DFT results

| crystal | symmetry | case | theory | shear modulus μ [GPa] | elastic modulus [GPa] | experiment |
|---|---|---|---|---|---|---|
| monoclinic MgCa2Li4Si2N6 | C2/m, #12 | - | r2SCAN meta-GGA | 90 | 212 | - |
| GaRuO4 | P21/c | - | r2SCAN meta-GGA | 98 | 256 | - |
| orthorhombic VTmO3 | Pnma, #62 | - | r2SCAN meta-GGA | 96 | 249 | - |
| cubic SnGaCo2 | Fm-3m, #225 | - | r2SCAN meta-GGA | 55 | 149 | - |
| monoclinic NiTh2Si2 | C2/m, #12 | - | r2SCAN meta-GGA | 52 | 135 | - |
| cubic CeO | Fm-3m, #225 | no spin | r2SCAN meta-GGA | 83.7 | 213 | - |
| Magnéli phase V4O7 | - | - | r2SCAN meta-GGA | 88 | 233 | - |
| Fe5Ni2 | R-3m | - | r2SCAN meta-GGA | 60 | 161 | - |
| rhombohedral V2O3 | - | - | r2SCAN meta-GGA | 91 | 237 | shear modulus 80.18 GPa (α-Al2O3 type (trigonal), single crystal, 273 K, Hill average, ultrasonic pulse) |
| hexagonal GaAuO2 | P6_3/mmc, #194 | - | r2SCAN meta-GGA | 60 | 162 | - |
| hexagonal CdS | - | - | r2SCAN meta-GGA | 17 | 46.5 | shear modulus 15 GPa (hexagonal, polycrystal, 293 K), Young's modulus 45 GPa |
| hexagonal RhScGe | P-62m, #189 | - | r²SCAN+rVV10 | 81 | 208 | - |
| orthorhombic ordered In0.2Al0.8Sb | Imm2, #44 | - | r²SCAN+rVV10 | 30 | 76 | - |
| β-V2O5 | - | - | r²SCAN+rVV10 | 48 | 115 | - |
| orthorhombic NiZrSb | Pnma, #62 | - | r2SCAN meta-GGA | 59 | 156 | - |
| orthorhombic MoBr2Cl2 | Immm, #71 | - | r²SCAN+D4 | 8 | 21 | - |
| cubic VFe2Si | Fm-3m, #225 | - | r2SCAN meta-GGA | 131 | 325 | - |
| tetragonal FeCuYBaO5 | P4mm, #99 | - | r2SCAN meta-GGA | 66 | 168 | - |
| spinel ZnGa2O4 | Fd-3m | - | r²SCAN+rVV10 | 87.3 | 229 | Young's modulus 227 GPa (polycrystal) |
| rhombohedral La3Ba5S8 | R-3m, #166 | - | r2SCAN meta-GGA | 32 | 81 | - |
| cubic Bi4Pd4Zr3 | P-43m, #215 | - | r2SCAN meta-GGA | 38 | 100 | - |
| monoclinic Ti2CoS4 | C2/m, #12 | - | r2SCAN meta-GGA | 60 | 146 | - |
| cubic AlCoMn2 | F-43m, #216 | - | r2SCAN meta-GGA | 93 | 216 | - |
| monoclinic Zr2MgO5 | C2/c, #15 | - | r2SCAN meta-GGA | 63 | 167 | - |